DFT (r2SCAN) predicts that CuMn2InS4 [I-42m] has an energy of formation of -0.91 eV/atom. r²SCAN+SOC gives omega-Nb [P6/mmm] a volume of 18.4 Å³/atom. In experiments on Nb (Im-3m), the volume is 18.56 Å³/atom (diffraction). hybrid DFT (HSE06) gives Y2Ni2Te [P-6m2] (-1% biaxial strain in the (0001) plane) a density of states within about 0.2 eV of the Fermi level of 0.752 states/eV per atom, an energy relative to the unstrained cell of 2.001 meV/atom and a mean in-plane stress, positive in tension of -0.850 GPa. MACE-MPA-0 (machine-learned potential) predicts that ordered TaAs$_{0.5}$P$_{0.5}$ [R3m] has an energy of formation of -0.54 eV/atom. PBEsol+U gives Mg$_3$Zn$_3$S$_2$Se$_4$ [Cm] a theoretical smallest direct gap of 2.009 eV. DFT (PBEsol) gives the zirconium titanium tungsten silicide ZrTiWSi$_6$ [P2] a volume of 14.4 Å³/atom. DFT (r2SCAN) predicts that the silver tin gallium fluoride AgSnGaF$_6$ [P3] (-1.5% biaxial strain in the (0001) plane) has a volume of 13.5 Å³/atom. DFT (r2SCAN) predicts that the magnesium scandium hafnium nitride MgSc$_2$HfN$_4$ [P2/m] has a lattice constant a of 5.462 Å, a lattice constant b of 3.182 Å, a lattice constant c of 5.478 Å, a density of 6.436 g/cm³, a mean distance to the nearest neighbour of 2.218 Å and a β of the conventional cell of 109.1 °. DFT (PBEsol) gives ordered Mo$_{0.5}$W$_{1.5}$N [Pmm2] an energy of formation of -0.31 eV/atom. SG4 predicts that CsHg4P2As [P4/mmm] has a bulk modulus of 26 GPa. DFT (PBEsol) predicts that BaSrCaFeO$_5$ [Imm2] (remark: doubtful) has a bulk modulus of 119 GPa. MS0 predicts that AgHBrI [Pm] (remark: doubtful: the gap is so narrow that the bands may be inverted) has a hole mass (harmonic mean over directions) of 0.358 m_e. LAK predicts that the Mo-Ru compound Mo$_3$Ru [Pm$\bar{3}$n] has a volume of 15.9 Å³/atom. DFT (r2SCAN) predicts that AuSiAs [R3m] (+1.5% uniaxial strain along [11-20]) has a static permittivity of 11.7. MACE-MPA-0 (machine-learned potential) gives the Ag-Au-In compound Ag$_2$AuIn [P4/mmm] a volume of 19.0 Å³/atom. MACE-MPA-0+D3(BJ) (machine-learned potential) predicts that Ag2TeI6 [P-31m] (remark: without LO-TO splitting) has a top optical phonon of 152 cm-1.